First-principles data

Q: What does GGA-PBEsol give for the (11-20) surface of CdZn4S5 [R3m] (5.8 Å film)?
A: The CBM depth below vacuum is 3.7 eV.

Task: estimate the GGA-PBE result for the neutral aluminum vacancy in InAlN2 [P3m1, #156] (36-atom supercell, elemental reference states) (remark: doubtful: it includes the strain energy of another functional's geometry).
Answer: E_f 8.4 eV

Q: What does GGA-PBEsol give for the neutral germanium vacancy (site 7 of 8) in Ge2Si [P3m1, #156] (36-atom host supercell) (remark: doubtful)?
A: The net spin magnetization integrated over the cell is 0.303 μ_B and the largest local magnetic moment (spin contribution) is 0.044 μ_B.

Task: estimate the r²SCAN result for the HfZrO4 (110) surface [I41/a, #88] (3.6 Å thick layer).
Answer: mean nearest-neighbour distance 1.985 angstrom, extent of the slab's atomic coordinates along the surface normal 1.922 angstrom and smallest interatomic separation 1.982 angstrom

Task: estimate the r²SCAN+D3(BJ) result for the neutral sulfur vacancy (site 3 of 7) in W4SeS7 [Cm, #8] (24-atom supercell, elemental reference states).
Answer: E_f 3.6 eV

Q: What does GGA-PBEsol give for the Cu2ZrWO6 (11-20) surface [R-3, #148] (7.8 Å thick layer)?
A: The computed lowest direct bandgap is 1.040 eV.

In the lab, Zn2SnO4 (Fd-3m) shows a bulk modulus of 150 GPa (inverse cubic spinel, 300 K, high-pressure synchrotron powder XRD).
Task: estimate the MACE-MPA-0 (machine-learned potential) result for normal spinel Zn2SnO4 [Fd-3m].
Answer: bulk modulus B 153 GPa

Q: What does PW91 give for Cs2Tl2BrCl5 [I4mm] (remark: doubtful: it includes the strain energy of another functional's geometry)?
A: The formation energy per atom is -1.3 eV/atom.